Calculated properties

cubic TaNi3 [Pm-3n] by MS1 -> formation energy -0.2 eV per atom
PbOsF6 [R-3] by BEEF-vdW (remark: doubtful: it includes the strain energy of another functional's geometry) -> formation energy -2.0 eV per atom
double perovskite Ba2ScNbO6 [Fm-3m] by DFT-r2SCAN -> formation energy -3.5 eV per atom
tetragonal Ta8Si3C [P422] by DFT-PBEsol -> formation energy -0.4 eV per atom
tetragonal Mn4AlC [I422] by DFT-r2SCAN -> formation energy 0.6 eV per atom
Mo5GeSi4 [P4/mmm] by PET-MAD-S 1.6 (machine-learned potential) -> formation energy -0.1 eV per atom
cubic NbNi3 [Pm-3m] by PET-OMat-S (machine-learned potential) -> formation energy -0.1 eV per atom [experiment: NbNi3 (Pmmn): formation enthalpy = -130 kJ/mol (give or take 0.049, by calorimetry)]
orthorhombic HfTi2Fe3Al6 [Imm2] by LAK (remark: doubtful: it includes the strain energy of another functional's geometry) -> formation energy -0.1 eV per atom
rhombohedral BaSrZnGa [R3m] by DFT-r2SCAN -> formation energy -0.3 eV per atom
tetragonal Cu2Ni2AsP [P4mm] by DFT-PBEsol -> formation energy -0.2 eV per atom
rhombohedral BaNiGa2 [R-3m] by rev-vdW-DF2 (remark: doubtful: it includes the strain energy of another functional's geometry) -> formation energy -0.4 eV per atom
hexagonal TiMoCN [P-6] by optB88-vdW (remark: doubtful: it includes the strain energy of another functional's geometry) -> formation energy -0.6 eV per atom
Sc3CuNi2 [P4/mmm] by MACE-MPA-0 (machine-learned potential) -> formation energy -0.4 eV per atom
trigonal InGa3Al2P6 [P3m1] by PET-OMat-S (machine-learned potential) -> formation energy -0.4 eV per atom
orthorhombic Cu2CdSnSe2S2 [Fmm2] by DFT-HSE06 -> formation energy -0.5 eV per atom
tetragonal CuInSiS4 [I-4] by MS0 -> formation energy -0.6 eV per atom
tetragonal AgHfPd [P4/nmm] by BEEF-vdW -> formation energy -0.4 eV per atom
Ta6AgAu3 [Amm2] by PET-OMAD-S (machine-learned potential) -> formation energy -0.1 eV per atom
orthorhombic HgGe2Sn2Te5 [Imm2] by PET-OMAD-S (machine-learned potential) -> formation energy -0.2 eV per atom
orthorhombic Mg2ScTi3C2Sn2 [Fmmm] by DFT (LDA) (remark: doubtful: it includes the strain energy of another functional's geometry) -> formation energy -0.5 eV per atom
monoclinic Ca2LaNbO6 [C2/m] by RPA@r2SCAN -> formation energy -3.2 eV per atom
cubic HfRhCo4 [F-43m] by DFT-HSE06 -> formation energy -0.3 eV per atom
RbKBaSrCl6 [R3] by PET-OMAD-S+D3(BJ) (machine-learned potential) -> formation energy -2.4 eV per atom
rhombohedral RbTlS [R3m] by DFT-HSE06 -> formation energy -0.8 eV per atom